Compound & Space group & System & Method & Remark & Result & expt. \\
\hline
Ga2SSe2 & Cc & - & optB88-vdW & doubtful: it includes the strain energy of another functional's geometry & formation energy from the elements -0.6 eV per atom & - \\
Se4Te4TiW3 & #25 & - & rVV10 & - & bulk modulus B0 42 GPa & - \\
BaGaAlSe4 & P4/nbm & -1.5% biaxial strain in the (001) plane & HSE & - & lowest zone-centre optic mode frequency (negative when imaginary) 34.82 cm-1 & - \\
Pb2Se4SnZn & #166 & - & PET-OMat-S (machine-learned potential) & - & elastic stiffness c11 49.72 GPa; elastic stiffness c12 55.34 GPa; elastic stiffness c13 38.46 GPa; elastic stiffness c33 80.78 GPa; elastic stiffness c44 18.70 GPa & - \\
Mo4TaTi3 & #47 & - & PET-OMat-S (machine-learned potential) & without LO-TO splitting & ω_max(Γ) 248 cm-1 & - \\
ordered Hg0.5Zn0.5Se & #122 & in the unit cell of CdZnSe2 & M06 & - & computed electronic band gap 1.7 eV & - \\
PSbZn & #24 & - & MACE-MPA-0 (machine-learned potential) & without LO-TO splitting & ω_max(Γ) 274 cm-1 & - \\
GeO4Zn2 & #122 & - & SOGGA11 & - & volume per atom 13 Å³/atom & GeO4Zn2 (R-3): volume = 13.41 Å³/atom (diffraction) \\